First-principles data

DFT-PBEsol gives rutile vanadium dioxide (P42/mnm, #136) (remark: doubtful) an average volume per atom of 9 Å³ per atom. In experiments on VO2 (P42/mnm), the volume is 9.77 Å³/atom (diffraction).